DFT results

When γ-titanium monohydride (P42/mmc) (+1.2% equibiaxial strain in (001)) is calculated with WC, the calculated electronic band gap is 0.00 eV. When BiLiO12V4 (P-1) (pressure: 5 GPa) is calculated with PBE0, the calculated min. direct gap is 3.165 eV. When AlAuHf (F-43m) is calculated with hybrid DFT (HSE06), the calculated electronic band gap is 0.98 eV. We ran HSE06@PBE on Al2Ga3InN6 (Cm) (-1% axial strain in the [010] direction) and found that its calculated electronic band gap is 3.02 eV. We ran DFT (LDA) on strontium titanate (R3m) (+2.25% equibiaxial strain in (11-20)) and found that its direction-averaged in-plane stress σip (positive for tension) is 6.993 GPa. When L12 CoNi3 (Pm-3m) is calculated with SevenNet-l3i5 (machine-learned potential), the Voigt–Reuss–Hill shear modulus is 103.2 GPa, the E_Hill is 270.7 GPa, the C11 is 321.6 GPa, the C12 is 198.5 GPa, the C44 is 145.8 GPa and the Voigt-Reuss-Hill Poisson ratio ν_VRH is 0.312. We ran DFT-PBEsol on YNi2Si2 (I4/mmm) and found that its volume per atom is 14.6 Å^3/atom. When it is measured, the volume is 14.97 Å³/atom (diffraction). When L12 Pd3Sn (Pm-3m) (on the lattice of Pd3Ga) is calculated with WC (remark: doubtful), the DOS within ~0.2 eV of EF is 0.212 states/eV per atom. We ran BLYP on MgFeO3 (R-3) and found that its net spin moment is 0.40 Bohr magnetons per atom. We ran PW91 on Ca2O6PbTi (P4/mmm) and found that its calculated electronic band gap is 0.45 eV. We ran DFT-PBEsol on Te4VY (P-6m2) (pressure: 1.5 GPa) and found that its calculated electronic band gap is 0.00 eV. We ran DFT-PBEsol on InS4SnTa2 (P-6m2) and found that its volume per atom is 20.4 Å^3/atom. When PbZrO3 (Pm-3m) (at 20 GPa) is calculated with DFT (LDA), the volume per atom is 12.5 Å^3/atom. In experiments on PbZrO3 (Pbam) at ambient pressure, the volume is 14.27 Å³/atom (100 K, diffraction). We ran DFT-PBEsol on millerite (nickel(II) sulfide) (+1% equibiaxial strain in (0001)) and found that its lattice strain perpendicular to the (0001) planes is -0.759 %. When Al5BN3Sb3 (Cm) (pressure: 3 GPa) is calculated with PET-OMat-S (machine-learned potential), the volume per atom is 16.2 Å^3/atom. When La2PtSi6 (Amm2) is calculated with DFT-PBE, the volume per atom is 20.8 Å^3/atom. We ran DFT (LDA) on GaInO3 (R3c) (at the lattice parameters of BiGaO3) and found that its incompressibility is 121 GPa. We ran DFT-PBE on B19 IrW and found that its volume per atom is 15.0 Å^3/atom. Experimentally, it has a volume of 14.78 Å³/atom (diffraction). When CsKBr2 (P-3m1) is calculated with PET-OMat-S (machine-learned potential), the Voigt–Reuss–Hill shear modulus is 5.75 GPa, the E_Hill is 14.80 GPa, the C11 is 17.13 GPa, the C12 is 8.66 GPa, the C13 is 7.36 GPa and the C33 is 24.31 GPa. We ran DFT (LDA) on a freestanding sheet of Se8VWZr2 and found that its WF is 5.30 eV. We ran DFT-PBE on PbGa2O4 (Cc) (-0.75% biaxial strain in the (001) plane) and found that its unit-cell edge length a is 5.302 angstrom, its unit-cell parameter b is 9.458 angstrom, its length of lattice vector c is 8.767 angstrom, its volumetric mass density is 6.203 g/cm3, its mean nearest-neighbor separation is 1.923 angstrom and its minimum first-shell coordination distance d_min of Pb is 2.309 angstrom. We ran DFT-PBEsol on hafnium germanate (C2/m) and found that its volume per atom is 12.8 Å^3/atom. As measured, HfGeO4 (I41/a) has a volume of 10.34 Å³/atom (diffraction). When AuCu3Ge4 (P2/m) is calculated with PW91, the E_form is 0.06 eV/atom. When GeRu4Si3 (R3) (+1.5% axial strain in the [0001] direction) is calculated with DFT-PBEsol, the mean transverse normal strain is -0.358 %.